1. BaFeRhGe9 [C2/c]: PBE volume per atom 19.8 Å3/atom
2. TaWMo2Ge4Si4 [#44]: PBE volume per atom 14.8 Å3/atom
3. VPt2Si3 [#26], ε_biax = -1.2% in the (001) plane: r²SCAN volume per atom 14.1 Å3/atom
4. La2NP [#166], ε_biax = -1.5% in the (0001) plane: PBE volume per atom 22.4 Å3/atom
5. Ga5P3As2 [#160]: PET-MAD-S 1.6 (machine-learned potential) volume per atom 21.2 Å3/atom
6. Mn3Al [#139], ε_biax = +2% in the (001) plane: r²SCAN (remark: doubtful) volume per atom 13.6 Å3/atom
7. Pr3Ni6Ga2 [#229]: PBE volume per atom 17.1 Å3/atom
8. Cd2AsCl [#166], under 6 GPa pressure: PET-OMat-S (machine-learned potential) volume per atom 22.0 Å3/atom
9. RuNiGe4 [#166], ε_biax = +3% in the (11-20) plane: PBE volume per atom 17.1 Å3/atom
10. hexagonal diamond elemental silicon: GFN1-xTB (tight binding) volume per atom 22.0 Å3/atom; vs experimental value: Si (Fd-3m): volume 20.02 Å³/atom (298 K, diffraction)
11. lithium bisulfide [#26], -1% strain applied along the [010] axis: MACE-MPA-0 (machine-learned potential) volume per atom 15.9 Å3/atom; vs experimental value: unstrained LiHS (Pmc21): volume 15.81 Å³/atom (diffraction)
12. Zn6S5Se [#156], ε_biax = -3% in the (0001) plane: SevenNet-l3i5 (machine-learned potential) volume per atom 20.0 Å3/atom